We ran HSE06 on ZnGe2F6 (C2/c) and found that its calculated least direct gap is 5.54 eV and its calculated band gap with spin-orbit coupling is 5.42 eV.
When LaMgTe2 (Amm2) is calculated with r2SCAN+rVV10, the states at the Fermi level is 0.12 per eV per atom.
When Sn4Se3S2 (C2/m) is calculated with r2SCAN+rVV10, the reflectance (450 nm) is 51 %, the reflectance (550 nm) is 45 %, the reflectance (633 nm) is 39 % and the reflectance (650 nm) is 38 %.
We ran r²SCAN on La2CuPuS5 (Cmc21) and found that its mean Bader basin volume (La) is 20.7 Å³, its mean Bader basin volume (Cu) is 12.9 Å³, its mean Bader basin volume (Pu) is 20.0 Å³ and its mean Bader basin volume (S) is 25.7 Å³.
We ran HSE06 on Zn2PuBr8 (C2/m) and found that its calculated least direct gap is 1.08 eV.
When Ni4Pt3 (Immm) is calculated with r²SCAN, the bulk modulus is 231 GPa.
We ran r²SCAN on MnCu5Sn2 (P4/mmm) and found that its states at the Fermi level per eV per atom of its element (Mn 3d) is 0.49, its states at the Fermi level per eV per atom of its element (Cu 3d) is 0.069, its states at the Fermi level per eV per atom of its element (Sn 5s) is 0.059 and its states at the Fermi level per eV per atom of its element (Sn 5p) is 0.30.
We ran r2SCAN+rVV10 on Cs2Re2S5 (R-3c) and found that its electron mass (in the ab plane) is 3.1 m_e and its electron mass (along c) is 2.4 m_e.
When NaSrCrF6 (P21/c) is calculated with r2SCAN+U, the bulk modulus is 53 GPa.
As measured, SrCoO3 (Pm-3m) has a volume of 11.23 Å³/atom (diffraction). We ran r2SCAN+U on strontium cobaltite (C2/c) and found that its volume is 12.1 Å³ per atom.
When LiTlReCl6 (P-31c) is calculated with r2SCAN+rVV10, the distance to the next valence band of its spin is 0.00 eV.
When Fr2CdBr2Cl2 (I4/mmm) is calculated with r2SCAN+rVV10, the hole mass (in the ab plane) is 2.9 m_e and the hole mass (along c) is 8.5 m_e.
When Y2Cu3Si (Fmmm) is calculated with r²SCAN, the absorption of a small sphere in water (400 to 700 nm) is 32 μm²/μm³ and the absorption of a small sphere in water (700 to 1350 nm) is 4.4 μm²/μm³.
We ran r²SCAN on Ca3Pd5Ga2 (P4/mbm) and found that its field gradient Vzz (Ga) is -3.64 ×10²¹ V/m², its field gradient's asymmetry (Ga) is 0.60, its quadrupole coupling size (Ga) is 15.1 MHz and its highest NQR line (Ga) is 7.97 MHz.
We ran r²SCAN on Ca3P2F (C2/c) and found that its electron density of states mass is 3.3 m_e, its effective density of conduction states at 300 K is 1.5e+20 per cm³, its distance to the next conduction band is 0.32 eV, its hole mass is 1.4 m_e, its hole density of states mass is 2.0 m_e and its effective density of valence states at 300 K is 6.9e+19 per cm³.
We ran r²SCAN on Fe6CoPt5 (Immm) and found that its states at the Fermi level is 0.72 per eV per atom.